First-principles data

MnFe2Pd4Ni5 (Pmm2), +1% biaxial strain in the (001) plane | DFT (PBEsol) | lattice constant a: 3.670 Å | lattice constant b: 3.708 Å | lattice constant c: 10.93 Å | density: 9.895 g/cm³ | mean distance to the nearest neighbour: 2.558 Å | shortest distance from Ni to its first shell of neighbours: 2.521 Å
Al4Ga3P5As2 (R3m) | DFT (PBEsol) | lattice constant a: 3.905 Å | lattice constant c: 66.88 Å | density: 3.508 g/cm³ | mean distance to the nearest neighbour: 2.379 Å
NbCrGe (P-62m) | DFT (PBEsol) | lattice constant a: 6.690 Å | lattice constant c: 3.324 Å | density: 8.411 g/cm³ | mean distance to the nearest neighbour: 2.499 Å | shortest distance from Cr to its first shell of neighbours: 2.389 Å | longest distance from Cr to its first shell of neighbours: 2.974 Å
TaCo3 (R-3m), at 10 GPa | DFT (PBEsol) | lattice constant a: 5.032 Å | lattice constant c: 18.30 Å | density: 13.32 g/cm³ | mean distance to the nearest neighbour: 2.431 Å | shortest distance from Co to its first shell of neighbours: 2.376 Å | longest distance from Co to its first shell of neighbours: 2.656 Å [experiment: TaCo3 (α, Cu3Au type, Pm-3m) at ambient pressure: density = 12.25 g/cm³ (X-ray density, metastable phase, X-ray diffraction); TaCo3 (R-3m) at ambient pressure: a = 5.186, c = 18.87 Å (diffraction)]
FeNiN (P4/mmm), (001) biaxial strain, ε = +0.5% | DFT (PBE) | lattice constant a: 2.819 Å | lattice constant c: 3.715 Å | density: 7.229 g/cm³ | mean distance to the nearest neighbour: 1.903 Å | shortest distance from Ni to its first shell of neighbours: 1.857 Å | longest distance from Ni to its first shell of neighbours: 1.857 Å [experiment: unstrained FeNiN (filled-up AuCu I type (tP3), P4/mmm): a = 2.83, c = 3.713 Å]
Hg6ZnSeTe6 (R3m), (0001) biaxial strain, ε = +2% | DFT (PBE) | lattice constant a: 4.720 Å | lattice constant c: 78.17 Å | density: 6.982 g/cm³ | mean distance to the nearest neighbour: 2.817 Å | shortest distance from Te to its first shell of neighbours: 2.679 Å | longest distance from Te to its first shell of neighbours: 2.891 Å
MgZnO2 (R3m), (0001) biaxial strain, ε = -0.8% | DFT (PBE) | lattice constant a: 3.244 Å | lattice constant c: 15.99 Å | density: 4.158 g/cm³ | mean distance to the nearest neighbour: 1.985 Å | shortest distance from O to its first shell of neighbours: 1.976 Å | longest distance from O to its first shell of neighbours: 2.005 Å
Gd2MnNiO6 (P21/c) | PBE+U | lattice constant a: 5.345 Å | lattice constant b: 5.611 Å | lattice constant c: 9.310 Å | β of the conventional cell: 124.8 ° [experiment: a = 5.292, c = 9.222 Å (295 K, powder X-ray Rietveld, on the paper's own axes)]
WRuO4 (P-421m) | DFT (PBEsol) | lattice constant a: 4.759 Å | lattice constant c: 5.669 Å | density: 9.028 g/cm³ | mean distance to the nearest neighbour: 1.932 Å | shortest distance from O to its first shell of neighbours: 1.890 Å | longest distance from O to its first shell of neighbours: 2.071 Å
PtNi3GeSi3 (Pm), (001) biaxial strain, ε = -2.4% | DFT (PBE) | lattice constant a: 5.220 Å | lattice constant b: 3.370 Å | lattice constant c: 5.963 Å | density: 8.360 g/cm³ | mean distance to the nearest neighbour: 2.327 Å | shortest distance from Si to its first shell of neighbours: 2.251 Å
TaSnS2Se2, atomically thin sheet | DFT (PBE) | lattice constant a: 3.598 Å | lattice constant b: 6.724 Å | mean distance to the nearest neighbour: 2.568 Å | height between the outermost atoms: 3.217 Å
BaSrZrTiO6 (Pmm2), under uniaxial strain of -2.4% in the [001] direction | DFT (PBEsol) | lattice constant a: 4.086 Å | lattice constant b: 5.751 Å | lattice constant c: 5.582 Å | density: 5.824 g/cm³ | mean distance to the nearest neighbour: 2.143 Å | shortest distance from O to its first shell of neighbours: 1.944 Å